Computed values

BTe in Fmm2
functional: r2SCAN+D3(BJ)
calculated VBM–CBM gap: 1.53 eV

Al₂AsSb in P4/mmm
functional: r2SCAN+SOC
calculated VBM–CBM gap: 0.00 eV

rhombohedral BN, +2% uniaxial strain along [11-20], other dimensions held
functional: HSE06
calculated VBM–CBM gap: 5.24 eV
experiment: unstrained BN (3-layer polytype, R3m): optical gap = 5.95 eV (8 K, micro-photoluminescence)

SiSn in Pmma, +1.2% biaxial strain in the (001) plane
functional: HSE06
calculated VBM–CBM gap: 0.25 eV

BrFrI₂K₂ in Cm
functional: HSE06
calculated VBM–CBM gap: 4.61 eV

rock-salt PbTe in Fm3̄m, +1.5% uniaxial strain along [110]
functional: HSE06
calculated VBM–CBM gap: 1.11 eV
experiment: unstrained PbTe (rock salt, Fm-3m): band gap = 0.32 eV (300 K, earlier experiment)

HfO₈PbSr₄ in P2/m
functional: evGW0@PBEsol
calculated VBM–CBM gap: 3.35 eV

Al₃Ni₂Pd in P4/mmm
functional: OFR2
calculated VBM–CBM gap: 0.00 eV

Cd₂Pb₂S₃Te in Pm
functional: HISS
calculated VBM–CBM gap: 1.94 eV

Al2BP2As in I-4m2, +2% uniaxial strain along [100]
functional: M08-SO
calculated VBM–CBM gap: 3.52 eV

LiTiNO in P-6m2, on the lattice of LiZrNO
functional: WC
calculated VBM–CBM gap: 0.48 eV

GeSe2 in Pbcn
functional: SG4
remark: doubtful: it relaxed to a cell whose proportions differ from the given one's by over 8%
calculated VBM–CBM gap: 0.00 eV
experiment: GeSe2 (amorphous): optical gap = 2.25 eV

AlAs₂In₂Sb in P3m1
functional: sX-LDA
calculated VBM–CBM gap: 0.00 eV

AgGaY₂ in Fm3̄m
functional: N12
calculated VBM–CBM gap: 0.00 eV

CaMg₂Sb₂ in P3̄m1, +2% biaxial strain in the (0001) plane
functional: PBEsol
calculated VBM–CBM gap: 0.47 eV

N₂O₂Pt in R3̄m, +4.5% biaxial strain in the (0001) plane, other dimensions held
functional: LDA
calculated VBM–CBM gap: 1.17 eV